r2SCAN+DMFT at 600 K with a fixed double counting, paramagnetic run on monoclinic Mn2Fe3Ga3 (C2/m), double counting: fixed, bands: r2scan, kelvin: 600 finished: paramagnet's gap by DMFT = 0.0 eV, paramagnet's largest lasting local moment along one axis by DMFT = 3.11 μB, largest instantaneous local moment along one axis by DMFT = 3.37 μB
PBEsol+DMFT at 600 K with a fixed double counting, paramagnetic run on eta-manganese(II) nitride finished: paramagnet's gap by DMFT = 0.0 eV, largest instantaneous local moment along one axis by DMFT = 3.82 μB, paramagnet's largest lasting local moment along one axis by DMFT = 3.62 μB
PBEsol+DMFT at 600 K with a fixed double counting, paramagnetic run on orthorhombic ErCoSi (Pnma) (remark: 4f levels left out; 4f moments left out) finished: paramagnet's gap by DMFT = 0.0 eV, mass enhancement by DMFT = 1.27, electronic heat capacity coefficient γ by DMFT, per formula unit = 6.7 mJ/(mol K²), largest instantaneous local moment along one axis by DMFT = 1.43 μB, paramagnet's largest lasting local moment along one axis by DMFT = 0.20 μB
PBEsol+DMFT at 600 K with a fixed double counting, paramagnetic run on cubic Ti2MnCu (Fm-3m), double counting: fixed, bands: pbesol, kelvin: 600 finished: paramagnet's gap by DMFT = 0.0 eV, mass enhancement by DMFT = 1.17, electronic heat capacity coefficient γ by DMFT, per formula unit = 10.7 mJ/(mol K²), paramagnet's largest lasting local moment along one axis by DMFT = 0.17 μB, largest instantaneous local moment along one axis by DMFT = 1.86 μB
r2SCAN+DMFT at 600 K with a fixed double counting, paramagnetic run on V2CP MAX phase finished: paramagnet's gap by DMFT = 0.0 eV, mass enhancement by DMFT = 1.18, electronic heat capacity coefficient γ by DMFT, per formula unit = 4.6 mJ/(mol K²), largest instantaneous local moment along one axis by DMFT = 1.74 μB, paramagnet's largest lasting local moment along one axis by DMFT = 0.09 μB
r2SCAN+DMFT at 600 K with a fixed double counting, paramagnetic run on tetragonal Mn2Ni (I4/mmm), double counting: fixed, bands: r2scan, kelvin: 600 finished: paramagnet's gap by DMFT = 0.0 eV, paramagnet's largest lasting local moment along one axis by DMFT = 3.34 μB, largest instantaneous local moment along one axis by DMFT = 3.55 μB
PBEsol+DMFT at 600 K with a fixed double counting, paramagnetic run on orthorhombic Ti4Zn3Al (Pmmm) finished: paramagnet's gap by DMFT = 0.0 eV, mass enhancement by DMFT = 1.49, electronic heat capacity coefficient γ by DMFT, per formula unit = 28.0 mJ/(mol K²), largest instantaneous local moment along one axis by DMFT = 1.77 μB, paramagnet's largest lasting local moment along one axis by DMFT = 0.48 μB
r2SCAN+DMFT at 600 K with a fixed double counting, paramagnetic run on hexagonal YNiAl (P-62m) finished: paramagnet's gap by DMFT = 0.0 eV, mass enhancement by DMFT = 1.10, electronic heat capacity coefficient γ by DMFT, per formula unit = 5.9 mJ/(mol K²), largest instantaneous local moment along one axis by DMFT = 0.97 μB, paramagnet's largest lasting local moment along one axis by DMFT = 0.00 μB
r2SCAN+DMFT at 600 K with a fixed double counting and no 4f levels on trivalent Ce, paramagnetic run on cubic CeRu4Sb12 (Im-3) finished: paramagnet's gap by DMFT = 0.0 eV, instantaneous local moment by DMFT = 1.378 μB, mass enhancement by DMFT = 1.04 [lab value: optical gap 0.05 eV (filled skutterudite, zero gap from resistivity, optical)]
r2SCAN+DMFT at 600 K with a fixed double counting, paramagnetic run on tetragonal Mn5B3 (I4/mcm) finished: paramagnet's gap by DMFT = 0.0 eV, largest instantaneous local moment along one axis by DMFT = 2.13 μB, paramagnet's largest lasting local moment along one axis by DMFT = 0.90 μB
r2SCAN+DMFT at 600 K with a fixed double counting, paramagnetic run on Mn2VGa (Fm-3m) finished: paramagnet's gap by DMFT = 0.0 eV, largest instantaneous local moment along one axis by DMFT = 2.39 μB
r2SCAN+DMFT at 600 K with a fixed double counting, paramagnetic run on Fe7Ga3 (C2/m) finished: paramagnet's gap by DMFT = 0.0 eV, largest instantaneous local moment along one axis by DMFT = 2.43 μB, paramagnet's largest lasting local moment along one axis by DMFT = 2.01 μB
PBEsol+DMFT at 600 K with a fixed double counting, paramagnetic run on triclinic Fe5(PO4)4 (P-1), double counting: fixed, bands: pbesol, kelvin: 600 finished: paramagnet's gap by DMFT = 0.5 eV, paramagnet's largest lasting local moment along one axis by DMFT = 4.27 μB, largest instantaneous local moment along one axis by DMFT = 4.32 μB
PBEsol+DMFT at 600 K with a fixed double counting, paramagnetic run on cubic Ag3MoTe4 (P-43m), double counting: fixed, kelvin: 600 finished: paramagnet's gap by DMFT = 0.0 eV, mass enhancement by DMFT = 1.77, electronic heat capacity coefficient γ by DMFT, per formula unit = 44.5 mJ/(mol K²), paramagnet's largest lasting local moment along one axis by DMFT = 1.00 μB, largest instantaneous local moment along one axis by DMFT = 1.98 μB
PBEsol+DMFT at 600 K with a fixed double counting, paramagnetic run on tetragonal Ti6Ga2C (P4/mmm) finished: paramagnet's gap by DMFT = 0.0 eV, mass enhancement by DMFT = 1.29, electronic heat capacity coefficient γ by DMFT, per formula unit = 33.0 mJ/(mol K²), instantaneous local moment by DMFT = 1.676 μB, lasting local moment by DMFT = 0.34 μB
PBEsol+DMFT at 600 K with U = 3.5 eV and J = 0.49 eV, paramagnetic run on ZrMo3N4 (Pm-3m), u: 3.5, j: 0.49, double counting: following, bands: pbesol, kelvin: 600 finished: paramagnet's gap by DMFT = 0.0 eV, mass enhancement by DMFT = 1.24, electronic heat capacity coefficient γ by DMFT, per formula unit = 16.7 mJ/(mol K²), paramagnet's largest lasting local moment along one axis by DMFT = 0.27 μB, largest instantaneous local moment along one axis by DMFT = 1.702 μB
r2SCAN+DMFT at 600 K with a fixed double counting, paramagnetic run on half-Heusler MnNiSb finished: paramagnet's gap by DMFT = 0.0 eV, largest instantaneous local moment along one axis by DMFT = 3.85 μB, lasting local moment by DMFT = 3.72 μB [lab value: band gap 0 eV (C1_b half-Heusler, metallic, no gap)]
r2SCAN+DMFT at 600 K with a fixed double counting, paramagnetic run on tetragonal Ti5Ga3 (I4/mcm) finished: paramagnet's gap by DMFT = 0.0 eV, mass enhancement by DMFT = 1.34, electronic heat capacity coefficient γ by DMFT, per formula unit = 29.7 mJ/(mol K²), largest instantaneous local moment along one axis by DMFT = 1.62 μB, paramagnet's largest lasting local moment along one axis by DMFT = 0.40 μB
PBEsol+DMFT at 600 K with a fixed double counting, paramagnetic run on orthorhombic dicobalt silicide (Co2Si) (Pnma) finished: paramagnet's gap by DMFT = 0.0 eV, mass enhancement by DMFT = 1.58, electronic heat capacity coefficient γ by DMFT, per formula unit = 14.4 mJ/(mol K²), largest instantaneous local moment along one axis by DMFT = 1.41 μB, paramagnet's largest lasting local moment along one axis by DMFT = 0.29 μB [lab value: band gap 0 eV (metallic, no gap)]
PBEsol+DMFT at 600 K with a fixed double counting, paramagnetic run on hexagonal Co3Ru (P-6m2) finished: paramagnet's gap by DMFT = 0.0 eV, mass enhancement by DMFT = 1.93, electronic heat capacity coefficient γ by DMFT, per formula unit = 49.6 mJ/(mol K²), instantaneous local moment by DMFT = 1.635 μB, lasting local moment by DMFT = 0.77 μB
PBEsol+DMFT at 600 K with a fixed double counting, paramagnetic run on V2Ru3In (P4/mmm) finished: paramagnet's gap by DMFT = 0.0 eV, mass enhancement by DMFT = 1.24, electronic heat capacity coefficient γ by DMFT, per formula unit = 20.1 mJ/(mol K²), largest instantaneous local moment along one axis by DMFT = 1.80 μB, paramagnet's largest lasting local moment along one axis by DMFT = 0.25 μB
PBEsol+DMFT at 600 K with a fixed double counting, paramagnetic run on tetragonal Fe3Rh (P4/mmm) finished: paramagnet's gap by DMFT = 0.0 eV, largest instantaneous local moment along one axis by DMFT = 2.71 μB, paramagnet's largest lasting local moment along one axis by DMFT = 2.43 μB
PBEsol+DMFT at 600 K with a fixed double counting, paramagnetic run on cubic Mn3Ga (Fm-3m), double counting: fixed, bands: pbesol, kelvin: 600 finished: paramagnet's gap by DMFT = 0.0 eV, paramagnet's largest lasting local moment along one axis by DMFT = 3.50 μB, largest instantaneous local moment along one axis by DMFT = 3.68 μB [lab value: Mn3Ga (tetragonal DO22, I4/mmm): band gap 0 eV (a metal, no gap)]
PBEsol+DMFT at 600 K with U = 3.3 eV, paramagnetic run on cubic Dy2Mo2O7 (Fd-3m), u: 3.3, double counting: following, bands: pbesol, kelvin: 600 (remark: 4f levels left out; 4f moments left out) finished: paramagnet's gap by DMFT = 0.0 eV, mass enhancement by DMFT = 3.92, electronic heat capacity coefficient γ by DMFT, per formula unit = 125.3 mJ/(mol K²), paramagnet's largest lasting local moment along one axis by DMFT = 1.65 μB, largest instantaneous local moment along one axis by DMFT = 2.14 μB [lab value: Dy2Mo2O7 (Fd-3m): band gap 0.17 eV (single crystal, 10 K, optical conductivity)]